- BaMgCu [#129]: PBEsol V/N 28.3 Å³/atom
- HfZr2N [Immm], +0.75% biaxial strain in the (001) plane: r2SCAN V/N 18.3 Å³/atom
- Cs2Rh2NiS4 [#67], -0.8% biaxial strain in the (001) plane: PET-OMAD-S (machine-learned potential) V/N 23.9 Å³/atom
- In2Ga3AlAs6 [#21], -1.5% biaxial strain in the (001) plane: PBEsol V/N 24.1 Å³/atom
- FeRh4AuGa2 [#123], +1.5% biaxial strain in the (001) plane: LDA V/N 13.5 Å³/atom
- Ta4Ir5P5 [#82], at 4 GPa: HSE06 V/N 17.3 Å³/atom
- VW2Si6 [#71]: PBEsol V/N 13.1 Å³/atom
- Hf2OsPdP2 [P-4m2]: PET-OMat-S (machine-learned potential) V/N 18.2 Å³/atom
- Al4CO4 [#36]: PET-OMat-S (machine-learned potential) V/N 12.7 Å³/atom; vs experiment: volume = 12.46 Å³/atom (diffraction)
- MnNiSn [P63/mmc]: LDA V/N 13.7 Å³/atom
- Hg3Zn2Se5 [#8], +3% uniaxial strain along [100]: vdW-DF2 V/N 30.8 Å³/atom
- L12-ordered CoPt3, +1.5% uniaxial strain along [110]: MEAM (force field) V/N 14.4 Å³/atom; vs experiment: unstrained CoPt3 (Pm-3m): volume = 14.06 Å³/atom (diffraction)